First-principles data

Compound  Symmetry  System  Theory  Remark  Result  measured
orthorhombic O6Sb2W  Aea2  -  DFT (LDA)  -  hole mass (harmonic mean over directions) 1.915 m_e  -
trigonal HfN3TiZr  P3m1  -1.2% biaxial strain in the (0001) plane  optB88-vdW  -  density of states within about 0.2 eV of the Fermi level 0.348 states/eV per atom  -
rhombohedral AlC2CuO6  R-3  -1.5% biaxial strain in the (0001) plane  WC  -  energy relative to the unstrained cell 3.799 meV/atom; mean in-plane stress, positive in tension -4.542 GPa  -
trigonal Mg6S4SeTe  P3m1  -  DFT-PBE  -  hole mass (harmonic mean over directions) 0.476 m_e  -
Ba2ZrTiO6  Pmm2  -0.75% biaxial strain in the (001) plane  AM05  doubtful  hole mass (harmonic mean over directions) 1.299 m_e  -
orthorhombic BiO4Sb  Cmmm  +0.8% biaxial strain in the (001) plane  DFT (LDA)  -  hole mass (harmonic mean over directions) 0.693 m_e; energy relative to the unstrained cell 1.420 meV/atom; mean in-plane stress, positive in tension 1.978 GPa  -
CsCl-type AlFe  -  +2% biaxial strain in the (110) plane  DFT (r2SCAN)  -  density of states within about 0.2 eV of the Fermi level 0.952 states/eV per atom; mean Fermi velocity 3.614 10⁵ m/s; spin polarisation near the Fermi level -60.76 %; largest spin moment on one atom 2.088 μB  unstrained AlFe (Pm-3m): ordered moment 0 μB (for Fe)
monoclinic CaSSe  Cc  -  DFT (LDA)  -  lowest optical phonon at the zone centre (negative if imaginary) 67.91 cm⁻¹  -
cubic Cs2Te  Fm-3m  -  GW (G₀W₀@PBE)  -  computed smallest direct gap 3.890 eV  Cs2Te (Pnma): band gap 3.3 eV
rhombohedral Al2C3Eu2Fe15  R-3m  -  PBE+U  -  formation energy -0.03 eV per atom  -
rhombohedral NbO8Zr3  R-3m  at 7.5 GPa  rSCAN  doubtful  density of states within about 0.4 eV of the Fermi level 0.315 states/eV per atom  -
MnP-type IrSi  Pnma  -  DFT-PBE  -  density of states within about 0.4 eV of the Fermi level 0.387 states/eV per atom  -
double perovskite FeIrLa2O6  -  -  DFT (r2SCAN)  -  largest spin moment on one atom 4.000 μB  -
monoclinic C2Ge2Si3Ta  Pm  -0.8% uniaxial strain along [100]  DFT-PBE  -  longest distance from C to its first shell of neighbours 1.891 Å  -
hexagonal MoTe8W3  P-6m2  -  r2SCAN+rVV10  -  density 8.985 g/cm³; mean distance to the nearest neighbour 2.722 Å; lattice constant a 3.540 Å; lattice constant c 28.41 Å; mean distance from the Te site to its 3 nearest neighbours 2.722 Å  -
hexagonal HfN6Zr5  P-6m2  +0.75% shear strain between [0001] and [1-100]  DFT-PBEsol  -  mean distance to the nearest neighbour 2.262 Å; shortest distance from Zr to its first shell of neighbours 2.264 Å; longest distance from Zr to its first shell of neighbours 2.291 Å  -
orthorhombic Ba2O6PbTi  Amm2  -  DFT (r2SCAN)  -  longest distance from Ba to its first shell of neighbours 3.031 Å  -
tetragonal O4SiZn2  I-42d  -  HSE06@PBE  -  computed smallest direct gap 4.746 eV  O4SiZn2 (willemite, R-3): band gap 5.4 eV
orthorhombic CoFe2Mn  Cmmm  +4.5% biaxial strain in the (100) plane, other dimensions held  SCAN  -  magnetic moment 2.60 μB per atom  -
orthorhombic Mo3ReS8  Imm2  +5.4% shear strain between [001] and [010]  DFT-PBE  -  density of states within about 0.4 eV of the Fermi level 0.238 states/eV per atom  -
hexagonal Fe5GePr  P63/mmc  -  DFT-PBE  -  formation energy -0.02 eV per atom  -
trigonal Ba2O9Sn3Sr  P-3m1  -  MACE-MPA-0 (machine-learned potential)  -  formation energy -2.33 eV per atom  -
L12 NiPt3  Pm-3m  -3.6% biaxial strain in the (110) plane, other dimensions held  MACE-MPA-0 (machine-learned potential)  -  energy relative to the unstrained cell 72.36 meV/atom; mean in-plane stress, positive in tension -24.36 GPa  -
Al2AsSb  P-4m2  -1% uniaxial strain along [110]  PET-MAD-S 1.6 (machine-learned potential)  without LO-TO splitting  highest zone-center phonon 359 cm⁻¹  -